First-principles data

SOGGA run on Ca2Hf3O8 (space group C2/m, #12) finished: calculated bandgap = 4.1 eV
sX-LDA run on AgAuAl2O4 (space group P-6m2, #187), P = 5 GPa finished: calculated bandgap = 1.6 eV
HSE03 run on beta-TeO3, +1.6% (10-10) biaxial strain, out-of-plane dimension fixed finished: calculated bandgap = 2.4 eV; vs measured: unstrained TeO3 (VF3-type rhombohedral (phase I, beta-TeO3), R-3c): band gap 3.25 eV (powder)
B1WC run on SiGe (space group R-3m, #166) finished: calculated bandgap = 1.1 eV; vs measured: Si0.5Ge0.5 (alloy, amorphous): optical gap 1.43 eV (film, hydrogenated a-Si,Ge:H, about 50 at.% Ge, magnetron sputtered, Tauc plot)
hybrid DFT (HSE06) run on Ta3Nb3As3Sb2P (space group C2, #5) finished: calculated bandgap = 0.0 eV
HSE12 run on GeBiSe3 (space group R-3) finished: calculated bandgap = 1.1 eV
sX-LDA run on LuCu4Ga (space group Cmmm, #65) finished: calculated bandgap = 0.0 eV
CAM-B3LYP run on In2Ga6Se7S (space group P3m1), -0.5% biaxial strain in the (0001) plane finished: calculated bandgap = 4.1 eV
hybrid DFT (HSE06) run on PbBr2 (space group Pnma), on the lattice of PbCl2 finished: calculated bandgap = 3.8 eV
r2SCANh run on InAl3Sb2As2 (space group Cm, #8), +0.8% (010) biaxial strain finished: calculated bandgap = 0.7 eV
hybrid DFT (HSE06) run on TiMo2Si6 (space group C222, #21) finished: calculated bandgap = 0.0 eV
evGW0@r2SCAN run on LaYO3 (space group P21/m, #11) finished: calculated bandgap = 4.1 eV
WC run on In4Al2PSb5 (space group P3m1), -3% biaxial strain in the (0001) plane finished: calculated bandgap = 0.0 eV
hybrid DFT (HSE06) run on In2AlP2Sb (space group P3m1), on the lattice of In2AlP2As finished: calculated bandgap = 1.3 eV
optB88-vdW run on HfTi2GeO8 (space group Cmmm) finished: calculated bandgap = 1.8 eV
DFT (PBEsol) run on Pb2F2ClBr (space group P4mm, #99) finished: calculated bandgap = 2.9 eV
hybrid DFT (HSE06) run on CoNiCuSn2 (space group P3m1), +2% biaxial strain in the (11-20) plane finished: calculated bandgap = 0.0 eV
hybrid DFT (HSE06) run on Cs6Te2SeS (space group P3, #143) finished: calculated bandgap = 2.5 eV
HISS run on CuC2N3 (space group Cmcm, #63), -1% (010) biaxial strain finished: calculated bandgap = 4.4 eV
hybrid DFT (HSE06) run on Na3In3SeS5 (space group P31m, #157) finished: calculated bandgap = 2.7 eV
r2SCAN+D3(BJ) run on Ta2Nb7 (space group C2/m, #12) finished: calculated bandgap = 0.0 eV
DFT (PBEsol) run on YHfB4 (space group P6/mmm) finished: calculated bandgap = 0.0 eV
HSEsol run on TaMo5 (space group Cmmm), at 5 GPa finished: calculated bandgap = 0.0 eV
evGW0@r2SCAN run on Al5C3N (space group P63mc, #186), -3% (10-10) biaxial strain finished: calculated bandgap = 1.2 eV; vs measured: unstrained Al5C3N (alloy, P63/mmc): band gap 2.2 eV
WC run on ScTa5 (space group Cmmm, #65) finished: calculated bandgap = 0.0 eV
DFT (r2SCAN) run on LiFeSn2O6 (space group R3) (remark: not the ground state) finished: calculated bandgap = 1.8 eV
DD-r2SCANH run on Rb2SeBr4I2 (space group C2/m, #12) finished: calculated bandgap = 2.5 eV
hybrid DFT (HSE06) run on In2Al4P3Sb3 (space group P3m1), on the lattice of In2Ga4P3Sb3 finished: calculated bandgap = 1.1 eV
HSE06+D3(BJ) run on As4Se3Te3 (space group Cm), -3% biaxial strain in the (100) plane finished: calculated bandgap = 0.8 eV; vs measured: unstrained As2Se1.5Te1.5 (alloy, amorphous): optical gap 0.94 eV (optical absorption edge)
hybrid DFT (HSE06) run on HfMoVN3 (space group Imm2, #44) finished: calculated bandgap = 0.0 eV
hybrid DFT (HSE06) run on CsYHgBr6 (space group P312, #149), P = 3 GPa finished: calculated bandgap = 3.0 eV
HISS run on Ag4Sn2S2TeSe3 (space group P1, #1) finished: calculated bandgap = 1.3 eV